First-principles data

When Pd₂GeBi [Cm] (at a pressure of 5 GPa) is calculated with DFT-PBE, the density of states N(E) averaged over approximately EF ± 0.2 eV is 0.333 states/eV per atom.
When MgZrTa₂O₈ [Cm] is calculated with DFT-PBE, the calculated direct gap Eg,dir is 3.345 eV.
We ran GW (G₀W₀@PBE) on HfSSe [P3m1] (at 2 GPa) and found that its calculated direct gap Eg,dir is 2.237 eV.
We ran DFT-r2SCAN on Li₁₃Sn₅ [P3̄m1] (at a pressure of 6 GPa) and found that its average volume per atom is 15.6 Å^3/atom. In the lab, Li13Sn5 (P-3m1) at ambient pressure shows a volume of 18.20 Å³/atom (diffraction).
We ran HSE06@PBE on GaAl3O6 [R3] and found that its calculated band gap is 6.65 eV. Experimentally, GaAl3O6 (alloy, R-3c) has a band gap of 7.88 eV (film, XPS energy-loss onset).
We ran DFT-PBE on spinel Y2CdSe4 [Fd-3m] and found that its lowest zone-center optical phonon frequency (negative if imaginary) is 45.38 cm^-1.
We ran MACE-MPA-0 (machine-learned potential) on Pt₅S₇Se₃ [P3m1] (ordered, space group P3m1, 30% unlike pairs) (remark: doubtful: it includes the strain energy of another functional's geometry) and found that its ΔEf is -0.32 eV/atom.
We ran DFT-PBEsol on Ag₅PBr₂ [R3̄m] and found that its ρ is 7.021 g/cc, its mean NN distance is 2.634 Å, its lattice parameter a is 4.284 Å, its c-axis lattice parameter is 32.60 Å and its mean distance between the phosphorus site and the 8 closest atoms is 2.531 Å.
When ZrSn₃Se₈ [R3̄m] (in the unit cell of ZrSn₃S₈) is calculated with DFT-PBEsol, the mean NN distance is 2.661 Å and the mean distance between the selenium site and the 3 closest atoms is 2.677 Å.
When LaTi3Si4 [Pm] (-1.2% biaxial strain in the (010) plane) is calculated with DFT (LDA), the density of states N(E) averaged over approximately EF ± 0.2 eV is 0.566 states/eV per atom, the strain energy per atom is 3.321 meV atom⁻¹ and the ⟨σ∥⟩ (tension positive) is -2.485 GPa.
We ran DFT-PBE on RuCu3 [P-6m2] (on the lattice of NiCu3) and found that its density of states N(E) averaged over approximately EF ± 0.2 eV is 0.700 states/eV per atom and its Fermi-surface average of vF is 4.870 10⁵ m/s.
When Mg₃ZnO₄ [R3̄m] is calculated with PBE+D3(BJ), the average volume per atom is 9.4 Å^3/atom.
We ran DFT-PBEsol on monoclinic HfMo₂O₈ [C2/c] (+2% (001) biaxial strain, out-of-plane dimension fixed) and found that its strain energy per atom is 7.249 meV atom⁻¹ and its ⟨σ∥⟩ (tension positive) is 4.816 GPa.
When MnCoNi₂ [F4̄3m] is calculated with DFT-PBE, the density of states N(E) averaged over approximately EF ± 0.2 eV is 1.460 states/eV per atom, the Fermi-surface average of vF is 1.481 10⁵ m/s, the near-EF spin polarization is -55.04 % and the maximum site-projected spin moment is 3.073 μB.
We ran DFT-PBE on ScTaPb₂Ge₂ [C2] ((100) biaxial strain, ε = +1.5%) and found that its lattice parameter a is 5.632 Å, its length of lattice vector b is 9.531 Å, its c-axis lattice parameter is 5.582 Å, its ρ is 10.13 g/cc, its mean NN distance is 2.867 Å and its shortest Ge–neighbor distance in the first coordination shell is 2.832 Å.
When a sheet of WZrSe4 is calculated with HSE03, the calculated band gap is 0.00 eV.